DFT results

monoclinic C6H14N8NiO2 (P21/c), at p = 4 GPa; rVV10; volume per atom 8 Å³/atom [observed: C6H14N8NiO2 (P21/c) at ambient pressure: volume = 8.97 Å³/atom (100 K, diffraction)]
triclinic Ag2BeSiTe3S (P1); DFT-PBEsol; unit cell dimension a 5.929 Å; cell length b 6.091 Å; c-axis length 6.849 Å; ρ_calc 5.591 g/cm^3; nearest-neighbor distance averaged over all atoms 2.342 Å
tetragonal Mo3Ta4 (I4/mmm), +1% [100] uniaxial strain; DFT-PBEsol; N(E) within ~0.2 eV of EF 0.800 states/eV per atom; strain energy per atom 1.044 meV/atom; uniaxial tensile stress (negative in compression) 2.374 GPa
CO2 (P42/mnm), at 4 GPa; optB88-vdW; computed bandgap 6.5 eV